{"formula": "lithium gold aluminum nitride (Li2AuAlN2)", "sg": "#31", "xc": "revPBE", "enthalpy of formation [eV/atom]": -0.40}
{"formula": "MoSeTe", "sg": "P-6m2", "xc": "r2SCAN+rVV10", "remark": "doubtful: it includes the strain energy of another functional's geometry", "enthalpy of formation [eV/atom]": -0.49}
{"formula": "potassium lithium iron hydride (K2LiFeH6)", "sg": "#123", "xc": "PET-OMat-S (machine-learned potential)", "enthalpy of formation [eV/atom]": -0.03}
{"formula": "W-Mn compound WMn", "sg": "#35", "xc": "SCAN", "remark": "doubtful: it includes the strain energy of another functional's geometry", "enthalpy of formation [eV/atom]": 0.24}
{"formula": "Ho2Mn9B4C2", "sg": "P6/mmm", "xc": "PBE", "enthalpy of formation [eV/atom]": -0.20}
{"formula": "Ca2SnS4", "sg": "Ama2", "xc": "PBEsol", "remark": "doubtful: it includes the strain energy of another functional's geometry", "enthalpy of formation [eV/atom]": -1.37}
{"formula": "Li2Ag2SeTe", "sg": "P4mm", "xc": "PBEsol", "enthalpy of formation [eV/atom]": -0.57}
{"formula": "NbP", "sg": "Fm-3m", "xc": "PBEsol", "enthalpy of formation [eV/atom]": -0.70}
{"formula": "Ga2Te5 (digallium pentatelluride)", "sg": "#87", "xc": "AM05", "enthalpy of formation [eV/atom]": -0.23}
{"formula": "lutetium indium gallium oxide (LuIn2GaO6)", "sg": "#146", "xc": "PBE", "remark": "doubtful", "enthalpy of formation [eV/atom]": -2.04}
{"formula": "manganese platinum telluride (MnPtTe2)", "sg": "#44", "xc": "PET-OMat-S (machine-learned potential)", "enthalpy of formation [eV/atom]": -0.17}
{"formula": "ordered YSc0.5Al0.5N2", "sg": "#160", "xc": "LDA", "remark": "doubtful: it includes the strain energy of another functional's geometry", "enthalpy of formation [eV/atom]": -1.87}
{"formula": "tantalum niobium nitride (TaNb2N3)", "sg": "#38", "xc": "r2SCAN", "enthalpy of formation [eV/atom]": -1.34}
{"formula": "neodymium manganese boride (Nd3Mn11B4)", "sg": "#191", "xc": "PBE", "enthalpy of formation [eV/atom]": -0.12}
{"formula": "hafnium vanadium selenide (HfVSe4)", "sg": "#12", "xc": "PET-OMat-S (machine-learned potential)", "remark": "doubtful: it includes the strain energy of another functional's geometry", "enthalpy of formation [eV/atom]": -0.94}
{"formula": "GeSi3O8", "sg": "R3m", "xc": "PBE", "enthalpy of formation [eV/atom]": -2.46}
{"formula": "AuAg2CuIn", "sg": "R3m", "xc": "PBEsol", "enthalpy of formation [eV/atom]": 0.07}
{"formula": "zinc-blende tin(II) sulfide", "xc": "RPBE", "enthalpy of formation [eV/atom]": -0.21, "observed": "SnS (Pnma): formation enthalpy -0.518 eV/atom (298 K)"}
{"formula": "RuAl (ruthenium monoaluminide)", "sg": "#198", "xc": "MS2", "enthalpy of formation [eV/atom]": -0.46, "observed": "RuAl (Pm-3m): formation enthalpy -124 kJ/mol (give or take 0.017, by direct synthesis calorimetry)"}
{"formula": "Ru2AsO", "sg": "#25", "xc": "PBEsol", "remark": "doubtful: it includes the strain energy of another functional's geometry", "enthalpy of formation [eV/atom]": 0.13}
{"formula": "ZrPt6Si6", "sg": "P6/mmm", "xc": "PBEsol", "enthalpy of formation [eV/atom]": -0.48}
{"formula": "titanium tantalum molybdenum silicide (Ti2TaMoSi4)", "sg": "#25", "xc": "PBEsol", "remark": "doubtful: it includes the strain energy of another functional's geometry", "enthalpy of formation [eV/atom]": -0.45}
{"formula": "Au-Cu compound AuCu4", "sg": "#166", "xc": "PBEsol", "enthalpy of formation [eV/atom]": 0.07}
{"formula": "PtPdSe3S", "sg": "P21", "xc": "PBEsol", "remark": "doubtful: it includes the strain energy of another functional's geometry", "enthalpy of formation [eV/atom]": -0.27}